Calculated properties

formula & space group & functional & remark & result & observed \\
\hline
In8Te2Se3S3 & P3m1 & PET-OMat-S+D3(BJ) (machine-learned potential) & - & elastic constant C44 10.01 GPa; Poisson's ratio (Hill average) 0.278 & - \\
ordered Si$_{0.5}$Ge$_{0.2}$Sn$_{0.3}$ & No. 160 & GFN1-xTB (tight binding) & - & elastic constant C44 23.18 GPa; Poisson's ratio (Hill average) 0.326; Vickers hardness (empirical estimate) 4.010 GPa & - \\
ordered Mg$_{0.125}$Zn$_{0.875}$S$_{0.75}$Se$_{0.25}$ & No. 156 & PET-OMat-S (machine-learned potential) & - & elastic constant C44 24.51 GPa; Poisson's ratio (Hill average) 0.298 & - \\
CuSnAs$_2$ & No. 122 & MACE-MPA-0 (machine-learned potential) & - & elastic constant C44 26.19 GPa & - \\
NbNiSi & No. 131 & MACE-MPA-0 (machine-learned potential) & - & elastic constant C44 33.18 GPa; Poisson's ratio (Hill average) 0.383; longitudinal speed of sound in a polycrystal 5.479 km/s; transverse speed of sound in a polycrystal 2.386 km/s; elastic Debye temperature 322.9 K & - \\
SrY$_2$B$_2$O$_7$ & No. 155 & SevenNet-0 (machine-learned potential) & - & elastic constant C44 7.13 GPa; highest zone-centre vibration of the computed cell 1209 cm⁻¹; Poisson's ratio (Hill average) 0.403; longitudinal speed of sound in a polycrystal 5.155 km/s; transverse speed of sound in a polycrystal 2.077 km/s; elastic Debye temperature 263.6 K & - \\
ZrTaN$_2$ & No. 187 & PET-OMAD-S (machine-learned potential) & - & elastic constant C44 138.4 GPa & - \\
ordered Mg$_{0.5}$Zn$_{0.5}$SiO$_3$ & No. 146 & rigid-ion Morse (force field) & - & elastic constant C44 63.71 GPa; highest zone-centre vibration of the computed cell 920.5 cm⁻¹; Poisson's ratio (Hill average) 0.322; longitudinal speed of sound in a polycrystal 8.249 km/s; transverse speed of sound in a polycrystal 4.229 km/s; elastic Debye temperature 673.9 K & - \\
ordered Sn$_{0.5}$Ge$_{0.25}$Si$_{0.25}$ & No. 115 & PET-MAD-S 1.6 (machine-learned potential) & - & elastic constant C44 32.08 GPa; Poisson's ratio (Hill average) 0.304; Vickers hardness (empirical estimate) 3.683 GPa & - \\
molybdic oxide & No. 191 & DFT-r2SCAN & - & elastic constant C44 59.70 GPa; Poisson's ratio (Hill average) 0.239; longitudinal speed of sound in a polycrystal 9.002 km/s; transverse speed of sound in a polycrystal 5.273 km/s; elastic Debye temperature 707.7 K & MoO3 (Pnma): Debye temperature 340 K (calorimetric, specific heat) \\
ordered Ga$_{0.5}$Al$_{0.5}$Sb & No. 115 & DFT (LDA) & - & elastic constant C44 41.69 GPa; Poisson's ratio (Hill average) 0.253; longitudinal speed of sound in a polycrystal 4.480 km/s; transverse speed of sound in a polycrystal 2.575 km/s; elastic Debye temperature 280.1 K & - \\
InGa2PAs2 & I-4m2 & PET-OMat-S (machine-learned potential) & - & elastic constant C44 43.47 GPa & - \\
FeCoSi4 & R-3m & MACE-MPA-0 (machine-learned potential) & - & elastic constant C44 42.10 GPa; Poisson's ratio (Hill average) 0.384; longitudinal speed of sound in a polycrystal 6.705 km/s; transverse speed of sound in a polycrystal 2.908 km/s; elastic Debye temperature 415.9 K & - \\
Ba2TiNbO6 & P4/mmm & SevenNet-0 (machine-learned potential) & - & elastic constant C44 82.88 GPa; highest zone-centre vibration of the computed cell 513.4 cm⁻¹ & - \\
Hf$_2$Ti$_2$VN$_5$ & No. 107 & SevenNet-0 (machine-learned potential) & - & elastic constant C44 66.54 GPa; Poisson's ratio (Hill average) 0.334 & - \\
CoCu$_2$ & No. 139 & SevenNet-l3i5 (machine-learned potential) & - & elastic constant C44 88.49 GPa & - \\
ordered Ba$_{0.5}$Ca$_{0.5}$MoO$_4$ & No. 82 & PET-OMat-S (machine-learned potential) & - & elastic constant C44 20.60 GPa; highest zone-centre vibration of the computed cell 821.1 cm⁻¹; Poisson's ratio (Hill average) 0.332; longitudinal speed of sound in a polycrystal 4.547 km/s; transverse speed of sound in a polycrystal 2.282 km/s; elastic Debye temperature 305.9 K & - \\
Ti$_2$CoCuSb$_2$ & No. 160 & DFT-PBEsol & - & elastic constant C44 58.84 GPa & - \\
Ga$_2$AlAs$_2$Sb & No. 156 & DFT-PBE & doubtful & elastic constant C44 31.34 GPa; Poisson's ratio (Hill average) 0.275; Vickers hardness (empirical estimate) 4.566 GPa; longitudinal speed of sound in a polycrystal 4.553 km/s; transverse speed of sound in a polycrystal 2.536 km/s; elastic Debye temperature 284.6 K & - \\
ordered In$_{0.5}$AlGa$_{0.5}$O$_3$ & No. 146 & MACE-MPA-0+D3(BJ) (machine-learned potential) & - & elastic constant C44 97.16 GPa; highest zone-centre vibration of the computed cell 692.9 cm⁻¹; energy of mixing from InGa3O6 and InAl3O6 in the R3 structure -0.595 meV/atom; Poisson's ratio (Hill average) 0.279; longitudinal speed of sound in a polycrystal 7.743 km/s; transverse speed of sound in a polycrystal 4.285 km/s & - \\
CdAlGaSe$_4$ & No. 82 & PET-OMAD-S+D3(BJ) (machine-learned potential) & - & elastic constant C44 32.17 GPa; highest zone-centre vibration of the computed cell 369.3 cm⁻¹; energy of mixing from CdGa2Se4 and CdAl2Se4 in the I-4 structure -1.252 meV/atom; Poisson's ratio (Hill average) 0.279; longitudinal speed of sound in a polycrystal 3.669 km/s; transverse speed of sound in a polycrystal 2.033 km/s & - \\
Al$_2$NP & No. 160 & MACE-MPA-0 (machine-learned potential) & - & elastic constant C44 54.93 GPa; Poisson's ratio (Hill average) 0.297; Vickers hardness (empirical estimate) 8.020 GPa; longitudinal speed of sound in a polycrystal 8.246 km/s; transverse speed of sound in a polycrystal 4.427 km/s; elastic Debye temperature 594.7 K & - \\
ScGaAl$_2$O$_6$ & No. 146 & MACE-MPA-0 (machine-learned potential) & - & elastic constant C44 90.37 GPa; Poisson's ratio (Hill average) 0.288; longitudinal speed of sound in a polycrystal 8.597 km/s; transverse speed of sound in a polycrystal 4.687 km/s; elastic Debye temperature 727.4 K & - \\
LaBiO$_2$I$_2$ & No. 99 & SevenNet-0+D3(BJ) (machine-learned potential) & - & elastic constant C44 10.42 GPa; Poisson's ratio (Hill average) 0.265 & - \\
Zn$_2$NCl & No. 160 & PET-OMAD-S+D3(BJ) (machine-learned potential) & - & elastic constant C44 3.39 GPa; Poisson's ratio (Hill average) 0.385 & - \\
chalcopyrite CuInSe2 & I-42d & DFT-PBE & doubtful & elastic constant C44 29.87 GPa; Poisson's ratio (Hill average) 0.325; longitudinal speed of sound in a polycrystal 3.853 km/s; transverse speed of sound in a polycrystal 1.961 km/s; elastic Debye temperature 222.5 K & Poisson's ratio 0.35 (polycrystal, 295 K, from pulse-echo speeds of sound), longitudinal speed of sound 3.77 km/s (diamond-like, literature experiment), transverse speed of sound 2.1 km/s (diamond-like, literature experiment), Debye temperature 218 K (chalcopyrite) \\
LiAgS & I4/mmm & SevenNet-0 (machine-learned potential) & - & elastic constant C44 2.52 GPa; highest zone-centre vibration of the computed cell 380.4 cm⁻¹; Poisson's ratio (Hill average) 0.391 & - \\
PbAs2O6 & P-31m & MACE-MPA-0 (machine-learned potential) & - & elastic constant C44 39.18 GPa; Poisson's ratio (Hill average) 0.284; longitudinal speed of sound in a polycrystal 5.268 km/s; transverse speed of sound in a polycrystal 2.894 km/s; elastic Debye temperature 405.1 K & - \\
NiCuAl2 & P4/mmm & MACE-MPA-0 (machine-learned potential) & - & elastic constant C44 92.76 GPa & - \\
PtNi$_3$GeSi & No. 156 & PET-OMat-S (machine-learned potential) & - & elastic constant C44 40.14 GPa; Poisson's ratio (Hill average) 0.399 & - \\
InAlNSb & No. 156 & PET-OMAD-S (machine-learned potential) & - & elastic constant C44 13.77 GPa; Poisson's ratio (Hill average) 0.394; longitudinal speed of sound in a polycrystal 4.041 km/s; transverse speed of sound in a polycrystal 1.688 km/s; elastic Debye temperature 204.8 K & - \\
In2Ga3PAs4 & I-4m2 & PET-OMat-S (machine-learned potential) & - & elastic constant C44 41.68 GPa; Poisson's ratio (Hill average) 0.258; Vickers hardness (empirical estimate) 4.882 GPa; longitudinal speed of sound in a polycrystal 4.443 km/s; transverse speed of sound in a polycrystal 2.539 km/s; elastic Debye temperature 285.4 K & - \\